First-principles data

C15 ZrMo2 was studied in PET-OMAD-S (machine-learned potential), where its arithmetic mean of the Voigt and Reuss shear moduli equals 39.28 GPa, its VRH Young's modulus equals 109.7 GPa, its elastic stiffness constant C11 equals 223.5 GPa, its elastic stiffness constant C12 equals 153.2 GPa, its elastic stiffness constant C44 equals 42.28 GPa and its Poisson's ratio (Hill) equals 0.397. When it is measured, the shear modulus is 66.1 GPa (longitudinal and transverse sound velocities).

Within MACE-MPA-0 (machine-learned potential), Ag2In3 (P-3m1) is found to have an arithmetic mean of the Voigt and Reuss shear moduli of 5.54 GPa, a VRH Young's modulus of 15.96 GPa, an elastic stiffness constant C11 of 55.79 GPa, an elastic stiffness constant C12 of 45.72 GPa, an elastic stiffness constant C13 of 38.53 GPa and an elastic stiffness constant C33 of 54.61 GPa.

Within PET-OMAD-S (machine-learned potential), MgGeN2 (magnesium germanium nitride) (I-42d) is found to have an arithmetic mean of the Voigt and Reuss shear moduli of 76.63 GPa, a VRH Young's modulus of 196.6 GPa, an elastic stiffness constant C11 of 238.2 GPa, an elastic stiffness constant C12 of 94.95 GPa, an elastic stiffness constant C13 of 131.6 GPa and an elastic stiffness constant C33 of 172.4 GPa.

antifluorite dipotassium telluride was studied in GGA-PBEsol, where its arithmetic mean of the Voigt and Reuss shear moduli equals 7.01 GPa, its VRH Young's modulus equals 18.07 GPa, its elastic stiffness constant C11 equals 24.13 GPa, its elastic stiffness constant C12 equals 9.42 GPa and its elastic stiffness constant C44 equals 6.78 GPa.

Within PET-OMAD-S (machine-learned potential), SrHg (Pm-3m) is found to have an arithmetic mean of the Voigt and Reuss shear moduli of 18.40 GPa, a VRH Young's modulus of 46.19 GPa, an elastic stiffness constant C11 of 57.34 GPa, an elastic stiffness constant C12 of 19.40 GPa, an elastic stiffness constant C13 of 17.58 GPa and an elastic stiffness constant C33 of 59.28 GPa.

rock-salt TlCl (Fm-3m) was studied in LDA, where its arithmetic mean of the Voigt and Reuss shear moduli equals 8.62 GPa, its VRH Young's modulus equals 23.62 GPa, its elastic stiffness constant C11 equals 68.82 GPa, its elastic stiffness constant C12 equals 10.96 GPa and its elastic stiffness constant C44 equals 2.61 GPa. In experiments on TlCl (Pm-3m), the shear modulus is 9 GPa and the Young's modulus is 24 GPa.

Within PET-MAD-S 1.6 (machine-learned potential), V2WCN2 (P3m1) is found to have an arithmetic mean of the Voigt and Reuss shear moduli of 233.6 GPa, a VRH Young's modulus of 557.4 GPa, an elastic stiffness constant C11 of 592.4 GPa, an elastic stiffness constant C12 of 162.0 GPa, an elastic stiffness constant C13 of 112.1 GPa and an elastic stiffness constant C33 of 778.9 GPa.

Na7LiS4 (P-43m) was studied in GGA-PBEsol, where its arithmetic mean of the Voigt and Reuss shear moduli equals 17.03 GPa, its VRH Young's modulus equals 43.12 GPa, its largest normal-mode wavenumber at the simulation cell's Brillouin-zone center equals 284.6 cm⁻¹, its excess enthalpy over a mechanical mixture of Fm-3m Li2S and Fm-3m Na2S equals 23.41 meV per atom, its Poisson's ratio (Hill) equals 0.266 and its longitudinal wave speed cL in a polycrystal equals 5.361 km/s.

rock-salt RbBr (Fm-3m) was studied in GGA-PBE, where its arithmetic mean of the Voigt and Reuss shear moduli equals 6.34 GPa, its VRH Young's modulus equals 16.15 GPa, its elastic stiffness constant C11 equals 27.20 GPa, its elastic stiffness constant C12 equals 4.28 GPa and its elastic stiffness constant C44 equals 4.17 GPa. As measured, it has a shear modulus of 6.46 GPa (rock salt, single crystal, 295 K, Hill average of single-crystal constants, ultrasonic pulse), a Young's modulus of 17 GPa (polycrystal, 298 K), a C11 of 31.52 GPa (cubic, single crystal, 300 K), a C12 of 4.8 GPa (single crystal) and a C44 of 3.8 GPa (cubic, single crystal, 300 K).

rutile-type osmium(IV) oxide (at 2.5 gigapascals) was studied in PET-OMAD-S (machine-learned potential), where its arithmetic mean of the Voigt and Reuss shear moduli equals 80.26 GPa, its VRH Young's modulus equals 221.0 GPa, its elastic stiffness constant C11 equals 315.5 GPa, its elastic stiffness constant C12 equals 293.4 GPa, its elastic stiffness constant C13 equals 225.3 GPa and its elastic stiffness constant C33 equals 636.9 GPa.

Within PET-MAD-S 1.6 (machine-learned potential), AgAuSn (R3m) is found to have an arithmetic mean of the Voigt and Reuss shear moduli of 15.44 GPa, a VRH Young's modulus of 43.31 GPa, an elastic stiffness constant C11 of 79.01 GPa, an elastic stiffness constant C12 of 60.43 GPa, an elastic stiffness constant C13 of 82.76 GPa and an elastic stiffness constant C33 of 136.2 GPa.

half-Heusler LiAlGe was studied in PET-OMAD-S (machine-learned potential), where its arithmetic mean of the Voigt and Reuss shear moduli equals 43.98 GPa, its VRH Young's modulus equals 105.7 GPa, its elastic stiffness constant C11 equals 110.0 GPa, its elastic stiffness constant C12 equals 33.42 GPa, its elastic stiffness constant C44 equals 48.25 GPa and its Poisson's ratio (Hill) equals 0.201.

Ni4GeSi3 (R3) was studied in PET-OMAD-S (machine-learned potential), where its arithmetic mean of the Voigt and Reuss shear moduli equals 35.32 GPa, its VRH Young's modulus equals 99.05 GPa, its elastic stiffness constant C11 equals 234.0 GPa, its elastic stiffness constant C12 equals 136.4 GPa, its elastic stiffness constant C13 equals 141.7 GPa and its elastic stiffness constant C33 equals 211.8 GPa.

InI (indium monoiodide) (P63/mmc) was studied in GGA-PBEsol, where its arithmetic mean of the Voigt and Reuss shear moduli equals 5.17 GPa, its VRH Young's modulus equals 14.07 GPa, its elastic stiffness constant C11 equals 17.78 GPa, its elastic stiffness constant C12 equals 13.78 GPa and its elastic stiffness constant C13 equals 18.52 GPa.

Within GGA-PBEsol, In2AlN3 (P3m1) is found to have an arithmetic mean of the Voigt and Reuss shear moduli of 64.05 GPa, a VRH Young's modulus of 168.4 GPa, an elastic stiffness constant C11 of 250.1 GPa, an elastic stiffness constant C12 of 101.5 GPa and an elastic stiffness constant C13 of 88.22 GPa.

antifluorite Na2Se (Fm-3m) (+2% biaxial strain in the (110) plane) was studied in GGA-PBEsol, where its arithmetic mean of the Voigt and Reuss shear moduli equals 14.65 GPa, its VRH Young's modulus equals 36.07 GPa, its total energy per atom referenced to zero strain equals 3.119 meV per atom, its mean in-plane stress (negative in compression) equals 0.943 GPa and its Poisson's ratio (Hill) equals 0.231.